First-principles data

(100) In$_{3}$PAsSb surface (space group Imm2), 10.9 Å film
functional: HSE06
electron affinity χ: 3.89 eV

(100) Mg$_{2}$ZnO$_{3}$ surface (space group C2/m), 6.4 Å film
functional: PBE+D3(BJ)
electron affinity χ: 3.02 eV

(11-20) Mg$_{2}$Cl$_{3}$Br surface (space group P-6m2), 6.5 Å film
functional: PBE+D3(BJ)
electron affinity χ: 3.57 eV

Mg4ZnO5 (space group C2/m), (100) surface, 17.2 Å film
functional: WC
electron affinity χ: 3.76 eV

(11-20) SnGeSTe surface (space group R3m), 8.3 Å film
functional: LDA
electron affinity χ: 4.27 eV

indium(III) antimonide (InSb), slab model of the (110) surface, about 9 Å thick
functional: r2SCAN+rVV10
electron affinity χ: 3.82 eV

barium dichloride (BaCl$_{2}$), slab model of the (001) surface, about 9 Å thick, with I for the outermost Cl
functional: PBEsol
electron affinity χ: 2.22 eV

calcium difluoride (CaF$_{2}$), slab model of the (010) surface, about 7 Å thick, with Cl for the outermost F
functional: PBEsol+D3(BJ)
electron affinity χ: 2.02 eV

(11-20) MgZnSe$_{2}$ surface (space group P3m1), 4.1 Å film
functional: PBE0@PBE
electron affinity χ: 2.78 eV

(100) BaFe$_{2}$OS$_{2}$ surface (space group Pmmn), 5.8 Å film
functional: PBEsol
electron affinity χ: 3.59 eV

monoclinic GaTe (space group C2/m), sheet, 1 layer
functional: PBE+D3(BJ)
remark: doubtful: the k-mesh, or the interpolation on it, may be too coarse
electron affinity χ: 3.73 eV

(001) m-zirconium oxide surface, 8.0 Å film
functional: PBE
remark: doubtful: the cells may differ in a second way, such as a distortion that only some of them made, so their differences needn't come from the stated change
electron affinity χ: 3.17 eV
experiment: ZrO2 (phase not stated): electron affinity = 2.4 eV

α-germanium monoselenide (space group Pnma), nanosheet, 2 layers
functional: HSE06
electron affinity χ: 3.40 eV
experiment: GeSe (Pnma): electron affinity = 4.27 eV (ionisation energy less the band gap)

lead dibromide (PbBr$_{2}$) (space group P6$_{3}$mc), nanosheet, 2 layers
functional: r2SCAN
electron affinity χ: 4.11 eV

(11-20) BeCdSSe surface (space group R3m), 7.7 Å film
functional: PBE
electron affinity χ: 3.71 eV

(11-20) Si$_{3}$GeSn$_{2}$ surface (space group P3m1), 4.1 Å film, hydrogen-capped
functional: PBE+D3
electron affinity χ: 3.00 eV